First-principles data

CaCo2O4 [I41/a] | r²SCAN+U+rVV10 | shear modulus 52 GPa | Young's modulus 139 GPa
Cs2MnTe2 [Ibam] | r²SCAN+rVV10 | volume 42.8 Å³/atom; vs measured: volume 43.20 Å³/atom (diffraction)
CdCu₂GeTe₂Se₂ [C2] | r2SCAN | energy of formation -0.31 eV/atom
BaGa2As2 [P21/c] | HSE06 | calculated least direct gap 1.83 eV | density 5.44 g/cm³ | energy above competing phases -24 meV/atom; vs measured: BaGa2As2 (phase not stated): density 5.53 g/cm³ (200 K, calculated from X-ray cell)
TiMgN₂ [R-3m] | an optimally tuned hybrid (PBE-based) | calculated excess of the least direct gap over the band gap, by the optimally tuned hybrid 1.22 eV | tuned share of exact exchange at short range 14.9 % | spread of the Wannier function that it's tuned on 1.79 Å²
CaGaSn [P63/mmc] | r²SCAN, intrinsic part, bands filled at 300 K | spin Hall conductivity in r2SCAN with the spin along its own flow 3 ħ/e S/cm | spin Hall conductivity in r2SCAN 22 ħ/e S/cm
CoB (cobalt monoboride) [Pnma] | PBEsol | density 7.70 g/cm³ | energy above competing phases -173 meV/atom | states at Fermi level 0.10 per eV per atom; vs measured: density 7.25 g/cm³ (single crystal, 291 K, specific gravity)
SrV₂O₆ (strontium metavanadate) [Pbcn] | r2SCAN | energy of formation -2.80 eV/atom
Pt₃Si [C2/m] | r2SCAN | width of the hyperbolic range of photon energy 0.00 eV | chroma C* 5 | lightness L* 80 | redness a* -1 | yellowness b* 4 | least plasma energy over polarisations 2.03 eV
Co₂₀Mn₃B₆ [Fm-3m] | r2SCAN | energy of formation -0.13 eV/atom
BiCa₄I₅ [C2/m], temperature: 300 | HSE06 | lattice thermal conductivity along c at 300 K by the Boltzmann equation in HSE06 0.46 W/(m K)
ScLaS₃ [Pnma], temperature: 300 | r2SCAN | lattice thermal conductivity along c at 300 K by the Boltzmann equation in r2SCAN 2.08 W/(m K)